Q: What does rigid-ion Morse (force field) give for α-PbO2-type SnO2 (Pbcn)?
A: The atomic volume is 12 A^3/atom.
As measured, SnO2 (P42/mnm) has a volume of 11.92 Å³/atom (diffraction).

Task: estimate the CHGNet 0.3.0 (machine-learned potential) result for zincblende BP (F-43m).
Answer: atomic volume 12 A^3/atom
In experiments on it, the volume is 11.68 Å³/atom (diffraction).

Q: What does DFT (r2SCAN) give for GaTi (R-3m)?
A: The atomic volume is 16 A^3/atom.

Q: What does DFT (PBE) give for Sn3Si5 (Cm)?
A: The atomic volume is 26 A^3/atom.

Task: estimate the DFT (PBE) result for monoclinic Ni5Pt3GeSi7 (Pm).
Answer: atomic volume 14 A^3/atom

Task: estimate the SevenNet-0 (machine-learned potential) result for LaSiGeNbO8 (I-4m2).
Answer: atomic volume 13 A^3/atom

Task: estimate the DFT (PBE) result for orthorhombic ZrPtGe2 (Pmn2_1).
Answer: atomic volume 18 A^3/atom

Task: estimate the DFT (PBEsol) result for tetragonal Zn2Cd3S4Te (I-4m2).
Answer: atomic volume 24 A^3/atom

Task: estimate the DFT (LDA) result for hexagonal Na3Bi (P6_3/mmc).
Answer: atomic volume 29 A^3/atom

Task: estimate the SevenNet-0 (machine-learned potential) result for B2 MoW (Pm-3m).
Answer: atomic volume 16 A^3/atom

Task: estimate the RPBE result for trigonal ZrSiO4 (P321).
Answer: atomic volume 21 A^3/atom
As measured, ZrSiO4 (I41/amd) has a volume of 10.94 Å³/atom (diffraction).

Q: What does SevenNet-l3i5 (machine-learned potential) give for rhombohedral Mn3IrN (R-3m) (remark: not the ground state)?
A: The atomic volume is 12 A^3/atom.
Experiment gives Mn3IrN (Pm-3m) a volume of 11.98 Å³/atom (diffraction).